Computed values

compound	symmetry	system	theory	remark	result	measured
ordered InSe0.5S0.5	No. 186	2D sheet, 3 layers	PBE+D3(BJ)	-	cleavage energy 0.30 J m⁻²	-
ordered PbS0.5Se0.5(100) surface	No. 129	4.2 Å film	GGA-PBEsol	-	electron affinity (EA) 3.24 eV	-
Nb4Co4Sn3Pb	No. 215	neutral vacant Nb site (site 1 of 2), 24-atom cell	PBE+rVV10L	-	net spin magnetization integrated over the cell 0.928 μ_B; highest spin moment of any atom 0.246 μ_B	-
TiNbGe2Si2(100) surface	No. 5	8.5 Å film	GGA-PBEsol	-	work function Φ 4.29 eV	-
Sn2Ge3SeTe4	No. 8	-	PET-OMAD-S (machine-learned potential)	-	lowest ω_opt(Γ) (< 0 if imaginary) 39.12 1/cm	-
NiIr3	No. 221	-	GGA-PBE	-	mean density of states in a window of roughly ±0.4 eV centred on EF 1.428 states/eV per atom; spin polarization near the Fermi level -4.05 %; shear modulus (VRH average) 152.6 GPa; VRH-averaged elastic modulus E 391.6 GPa; max. Γ phonon freq. (computed cell) 198.2 1/cm; highest spin moment of any atom 0.657 μ_B	-
Sn2GeSSe5	No. 8	2D sheet, 2 layers	PBEsol+D3(BJ)	-	calculated min. direct gap 0.412 eV	-
In3Ga3Al2N8	Cm	Hg substituting for Al (site 1 of 2), 1 in 4	GGA-PBE	-	highest spin moment of any atom 0.192 μ_B	-
Hf2S2TeSe	No. 2	-	DFT-LDA	doubtful: the gap is so narrow that the bands may be inverted	me* 0.46 m0	-
ordered Sn0.375Si0.625	No. 215	-	WC	-	HV (empirical estimate) 6.238 GPa; longitudinal wave velocity of the polycrystalline aggregate 5.484 km/s; polycrystalline transverse sound velocity 3.189 km/s; Debye temperature from elastic constants 358.5 K	-
β-Ge3N4(0001) surface	-	4.6 Å film	WC	-	electron affinity (EA) 5.52 eV	-
InGaAlP3	P3m1	(11-20) surface, 7.9 Å film	r²SCAN	-	VBM depth below vacuum 5.73 eV	-
3R-NbSe2	-	2D sheet, 1 layer	MS2	-	work function Φ 5.64 eV	NbSe2 (P63/mmc): work function 5.9 eV
W2MoS6	-	neutral antisite W on the S sublattice (next to 3 W) in a sheet, 27-atom cell	DFT-LDA	doubtful	electron affinity (EA) 4.76 eV	-
Al2SSe	P-6m2	-	PBE+D3(BJ)	-	mass density 2.981 g cm⁻³; average nearest-neighbor distance ⟨dNN⟩ 2.384 angstrom; a-axis lattice constant 3.640 angstrom; lattice parameter c 16.02 angstrom; avg. distance from S to its 3 NNs 2.340 angstrom	-
ordered Al0.25Ga0.75As(010) surface	No. 8	9.9 Å film	HSE06@PBE	-	calculated min. direct gap 2.203 eV	Al0.25Ga0.75As (alloy, F-43m): band gap 1.81 eV (film, 300 K, direct, reflectivity)
AuPb2Sn2	Aea2	(100) surface, 6.9 Å film	GGA-PBEsol	-	mean density of states in a window of roughly ±0.2 eV centred on EF 0.503 states/eV per atom	-
ordered Ga1.5Al0.5O3	No. 8	substitutional Sc on the Ga site (site 3 of 3), 1 in 9	LAK	doubtful: it includes the strain energy of another functional's geometry	ΔE_sub -3.13 eV	-
face-centered cubic Au	-	-	SCAN	-	mean density of states in a window of roughly ±0.4 eV centred on EF 0.296 states/eV per atom; ħω_p (directional average) 9.053 eV; ρ × λ (directional average) 8.453 10⁻¹⁶ Ω m²	plasma energy 8.83 eV (optical constants)
TiTaMo4	No. 38	neutral antisite Mo on the Ta sublattice, 36-atom cell	GGA-PBE	-	mean density of states in a window of roughly ±0.4 eV centred on EF 0.699 states/eV per atom	-
ordered Cd0.5Zn0.5Te	No. 160	neutral native Te interstitial, 28-atom cell	optB88-vdW	-	calculated widest gap in the density of states around EF 0.621 eV; calculated E_LUMO − E_HOMO 0.621 eV	-
Mg3Ni19PtB6	No. 44	-	r²SCAN	doubtful	mean density of states in a window of roughly ±0.4 eV centred on EF 0.689 states/eV per atom	-
zinc-blende CdTe	F-43m	-	PET-OMat-S (machine-learned potential)	-	shear modulus (VRH average) 12.80 GPa; VRH-averaged elastic modulus E 34.14 GPa; C11 44.24 GPa; C12 29.27 GPa; C44 18.32 GPa; Poisson's ratio from the Hill-averaged bulk and shear moduli 0.334	shear modulus 13.9 GPa (polycrystal), Young's modulus 37 GPa (zincblende), C11 53.51 GPa (zincblende, 298 K), C12 37.4 GPa (zinc blende, 298 K), C44 20.44 GPa (single crystal, 293 K, ultrasonic), Poisson's ratio 0.4
WCu	No. 67	-	SevenNet-l3i5 (machine-learned potential)	-	average volume per atom 14.1 Å³ per atom	-
MgSnN2(11-20) surface	No. 160	5.1 Å film	DFT-LDA	-	specific surface energy 1.70 J m⁻²	-
YScN2(110) surface	No. 123	9.4 Å film	GGA-PBEsol	-	work function Φ 3.18 eV	-
PdTaNbS6	No. 8	neutral native Pd interstitial, 27-atom cell	PBE+D3(BJ)	-	greatest distance moved by any host atom 0.109 angstrom	-
Ga2AlAs2Sb	No. 156	neutral native Sb interstitial, 24-atom cell	PBEsol+D3(BJ)	-	calculated E_LUMO − E_HOMO 0.000 eV	-
ordered Hf0.5Zr0.5O2(100) surface	No. 119	4.0 Å film	GGA-PBE	-	electron affinity (EA) 2.90 eV	-
ordered Ta0.5Nb0.5Al3	No. 123	neutral vacant Al site (next to 8 Al, 2 Nb and 2 Ta), 32-atom cell, from the pure elements	MACE-MPA-0 (machine-learned potential)	-	ΔEf 2.16 eV	-
SrCuP	No. 194	-	GGA-PBEsol	-	mean density of states in a window of roughly ±0.4 eV centred on EF 0.161 states/eV per atom	-
TiCoNi2Al2(010) surface	No. 38	8.3 Å film	GGA-PBEsol	-	work function Φ 4.66 eV	-